According to GGA-PBEsol, the (110) surface of CoPtSi (F-43m) (5.8 Å film) has a work function of 4.95 eV.
According to MS-B86bl, the (001) surface of FeCo3Ge (Cmcm) (4.0 Å film) (remark: doubtful: it includes the strain energy of another functional's geometry) has an E_surf of 2.02 J/m2.
According to MVS, zinc nitride (ZnN6) (C2) has a calculated largest eigenvalue gap in the neighborhood of the Fermi level of 4.262 eV and a calculated HOMO-LUMO gap of 4.262 eV.
At the LDA level, HgZn2S3 (P21) shows a calculated largest eigenvalue gap in the neighborhood of the Fermi level of 0.656 eV and a calculated HOMO-LUMO gap of 0.656 eV.
According to GGA-PBEsol, the (11-20) surface of LaZnAsN (P63mc) (8.0 Å film) has an E_surf of 0.79 J/m2.
According to r²SCAN, the (10-11) face of sodium lithium lead antimonide (Na2Li2PbSb2) (R-3m) (8.4 Å film) has an E_surf of 0.51 J/m2.
According to GGA-PBEsol, a substitutional Se impurity at the Te site (Se_Te) in silver indium telluride (AgInTe2) (I-42d) (1 in 16) has an energy of substitution of -0.23 eV.
At the rev-vdW-DF2 level, a neutral Cu-on-Au antisite (Cu_Au) (12-fold site) in intermetallic Au8CuSn2 (Immm) (33-atom cell, from the pure elements) (remark: doubtful: it includes the strain energy of another functional's geometry) shows a formation enthalpy of -0.14 eV.
At the GGA-PBEsol level, intermetallic Rh2In3 (P-3m1) shows a K_0 of 132 GPa.
According to GGA-PBEsol, Pt substituting for Hf in rock-salt HfC (Fm-3m) (1 in 16) has a density of states within about 0.4 eV of the Fermi energy of 0.149 states/eV per atom.
At the MEAM (force field) level, Ti7Co6 (R-3m) shows a polycrystalline shear modulus in the Voigt-Reuss-Hill approximation of 82.30 GPa, a modulus of elasticity (Hill average) of 211.3 GPa, a stiffness matrix element C11 of 315.7 GPa, a stiffness matrix element C12 of 123.1 GPa, a stiffness matrix element C13 of 81.70 GPa and a stiffness matrix element C33 of 270.1 GPa.
According to r²SCAN, a neutral Pd-site vacancy (V_Pd) (next to 9 Pd and 3 Zn) in intermetallic Pd5Zn (P-62m) (36-atom cell, Pd-rich) has a formation enthalpy of 0.97 eV.
At the LDA level, Sn substituting for B (site 1 of 2) in MnB4O7 (Cmcm) (1 in 16) shows a calculated largest eigenvalue gap in the neighborhood of the Fermi level of 0.820 eV and a calculated HOMO-LUMO gap of 0.342 eV.
At the r²SCAN level, intermetallic Y5LuRu4Ni2 (I4/mmm) shows an atomic volume of 19.2 A^3/atom.
At the HSE level, the (001) face of potassium thallium chloride (KTlCl4) (I41/a) (3.8 Å film) shows an electron affinity of 4.11 eV.
At the OFR2 level, yttrium zirconium phosphide (YZrP2) (R-3m) shows a density of states within about 0.4 eV of the Fermi energy of 0.371 states/eV per atom.
According to GGA-PBEsol, a (001)-oriented FeSeS surface (P213) (5.5 Å film) has an E_surf of 1.17 J/m2.
According to rev-vdW-DF2, a slab model of the (100) surface of intermetallic VWRu (about 8 Å thick) has a work function of 4.27 eV.
According to r²SCAN, the (110) surface of Ba4SrZn5 (P4/mmm) (5.6 Å film) has a work function of 2.44 eV.
According to GGA-PBEsol, ordered Sn0.5Ge0.5Te (Cm) has a shortest nearest-neighbor distance of 2.843 Å.
At the r²SCAN level, a (100)-oriented LaIrRhSnP surface (P4/nmm) (4.1 Å film) shows a work function of 3.96 eV.
As measured, SrTiO3 (I4/mcm) has a band gap of 3.22 eV (perovskite, single crystal, 8 K, photoluminescence). At the evGW0@r2SCAN level, tetragonal SrTiO3 (I4/mcm) shows a calculated energy gap of 3.82 eV.
At the vdW-DF-cx level, the (0001) face of lanthanum bismuth oxide (LaBiO3) (R-3) (9.9 Å film) shows an E_surf of 1.23 J/m2.
At the GAM level, the (001) face of hafnium nickel germanide (Hf2NiGe2) (C2/m) (8.5 Å film) shows a density of states within about 0.2 eV of the Fermi energy of 0.978 states/eV per atom.
At the WC level, intermetallic MgNi2Pd2Ag4 (Immm) (remark: doubtful: it includes the strain energy of another functional's geometry) shows a ΔH_f of -0.01 eV atom⁻¹.
According to PBEsol+SOC, a substitutional Li impurity at the Cu site (Li_Cu) in strontium copper fluoride (SrCuF4) (I4/mcm) (1 in 4) (remark: doubtful) has a total spin moment m_s of the cell of 0.364 μB, a maximum site-projected spin moment of 0.549 μB and a maximum absolute site-resolved orbital moment m_orb of 0.028 μB.
According to TPSS, A15 Ta3Au (Pm-3n) has a density of states within about 0.4 eV of the Fermi energy of 1.118 states/eV per atom.
At the AM05 level, barium zirconium rhodium oxide (Ba2ZrRhO6) (Fm-3m) shows a density of states within about 0.4 eV of the Fermi energy of 0.462 states/eV per atom, a spin polarization near E_F of -23.02 % and a maximum site-projected spin moment of 0.495 μB.
According to GGA-PBEsol, ordered OsSbTe0.5S0.5 (P-1) has an atomic volume of 20.3 A^3/atom.
At the HSE level, intermetallic Nb2V3Fe (R-3m) shows a density of states within about 0.4 eV of the Fermi energy of 0.521 states/eV per atom.
According to vdW-DF2, CaLa2Pt2PdSn3 (Amm2) (remark: doubtful: it includes the strain energy of another functional's geometry) has a ΔH_f of -0.87 eV atom⁻¹.
At the PET-OMAD-S (machine-learned potential) level, a neutral Sr-on-Ca antisite (Sr_Ca) in intermetallic SrCa2Al (P4/mmm) (32-atom cell, from the pure elements) shows a formation enthalpy of 0.08 eV.